Computed values

Task: estimate the PBEsol result for a (001)-oriented Sr₂NF surface (Fd-3m) (film thickness 13.2 Å).
Answer: surface energy 0.51 J/m²

Task: estimate the HSE06 result for a (010)-oriented Bi₃AsSe₃ surface (P2₁/m) (film thickness 10.5 Å).
Answer: calculated smallest direct gap 0.620 eV

Q: What does PBEsol give for Se-site As (AsSe) in MgIn₂Se₄ (P-42m) (substituted fraction x = 1/16)?
A: The net spin moment of the cell is 1 μB and the largest spin moment on one atom is 0.416 μB.

Q: What does LDA give for Hf₂Zr₆SiCN₄ (C2) (remark: doubtful: it includes the strain energy of another functional's geometry)?
A: The energy of mixing from HfZr3CN2 and HfZr3SiN2 in the Imm2 structure is -3.836 meV/atom.

Task: estimate the GAM result for Ga-site Zn (ZnGa) (site 3 of 3) in FeGa (R-3m) (substituted fraction x = 1/13).
Answer: density of states within about 0.4 eV of the Fermi level 0.562 states/eV per atom, spin polarisation near the Fermi level -60.06 %, net spin moment of the cell 30.3 μB and largest spin moment on one atom 2.593 μB

Q: What does HSEsol give for a (101)-oriented VSn₂ surface (I4/mcm) (film thickness 10.3 Å)?
A: The work function is 4.32 eV.

Q: What does PBEsol give for W-site Mo (MoW) (4-fold site) in ErAgW₂O₈ (C2/m) (substituted fraction x = 1/4) (remark: doubtful: the run may have ended in a false, metastable or unconverged electronic or spin state)?
A: The calculated widest gap near the Fermi level is 1.555 eV and the calculated gap between filled and empty levels is 0.395 eV.

Task: estimate the SCAN+rVV10 result for a neutral native S interstitial (Sᵢ) in La₆NSe₃S₂ (C2/m) (36-atom simulation cell).
Answer: density of states within about 0.4 eV of the Fermi level 0.382 states/eV per atom

Q: What does HSE06 give for a (010)-oriented GaAl₂PSb₂ surface (Cm) (film thickness 4.2 Å)?
A: The electron affinity is 3.51 eV.

Q: What does PET-MAD-S 1.6 (machine-learned potential) give for the (001) surface of Rh5In6 (Immm) (6.8 Å film)?
A: The surface energy is 1.21 J/m².

Task: estimate the HSE06 result for HfGeO₄ (I4₁/a).
Answer: volume 10.3 Å³ per atom
Experimentally, it has a volume of 10.34 Å³/atom (diffraction).

Task: estimate the HSE06 result for Fe₅Ir (Cmmm).
Answer: density of states within about 0.2 eV of the Fermi level 0.397 states/eV per atom, spin polarisation near the Fermi level -48.23 % and largest spin moment on one atom 3.131 μB